| compound | symmetry | case | theory | V/N [Å³/atom] | lab value |
|---|---|---|---|---|---|
| Ni₄CaGeP₂ | P4/mmm, tetragonal | - | MS-B86bl | 13.9 | - |
| CuLaAg | P4/nmm, tetragonal | - | r2SCAN+SOC | 22.7 | - |
| NbTa₂C₂N | Cm, monoclinic | - | r2SCAN | 11.3 | - |
| ZrGe₂ | P6₂22, hexagonal | - | SevenNet-0 (machine-learned potential) | 18.2 | ZrGe2 (Cmcm): volume = 17.78 Å³/atom (diffraction) |
| MoW₃ | Immm, orthorhombic | - | PET-OMAD-S (machine-learned potential) | 15.6 | - |
| SnCeO₄ | P4/mmm, tetragonal | (001) plane strained biaxially by -1.5% | rVV10+U+SOC | 12.6 | - |
| ZnHgCdSe₃ | Cm, monoclinic | - | Hartree-Fock | 29.3 | - |
| PtLaAs | I4₁md, tetragonal | - | HSE06 | 22.6 | - |
| bcc K | - | - | PBEsol | 70.8 | volume = 75.62 Å³/atom (diffraction) |
| Ag₂SrSiS₄ | I222, orthorhombic | - | PBEsol | 21.1 | - |
| Ag₂Pd₃Ni₅ | C2, monoclinic | - | EAM (force field) | 13.7 | - |
| TaVP₂ | Imm2, orthorhombic | - | r2SCAN | 14.5 | - |
| BeZnSeTe | Pmm2 | +1% uniaxial strain along [001] | r2SCAN | 22.7 | - |
| SnMgBa₄ | P4/mmm, tetragonal | - | HSE06 | 49.2 | - |
| half-Heusler SnRhTa | - | (001) plane strained biaxially by +4.5% | PBEsol | 20.1 | - |
| Pt₂Ti₂GeSi | R3m, rhombohedral | - | LDA | 16.6 | - |
| VCu2 | Immm | - | r2SCAN | 12.0 | - |
| GaNi₃Ba₂ | Pmm2, orthorhombic | - | r2SCAN | 23.4 | - |
| CdPb₃Se₂Te₂ | R3̄m, rhombohedral | - | HSE06 | 30.1 | - |
| BSiPN4 | R3 | +1.5% biaxial strain in the (10-10) plane | PBEsol | 12.1 | - |
| Mg2HgZn2Te5 | R3m | - | r2SCAN+SOC | 31.9 | - |
| In₄Ba₃O₉ | R3̄, rhombohedral | - | PBEsol | 15.3 | - |
| MgPdCuGe | F-43m | - | MACE-MPA-0 (machine-learned potential) | 15.2 | - |
| CuAuBa₂ | R3m, rhombohedral | ε_[11̄00] = -1.2%, uniaxial | PBEsol | 35.9 | - |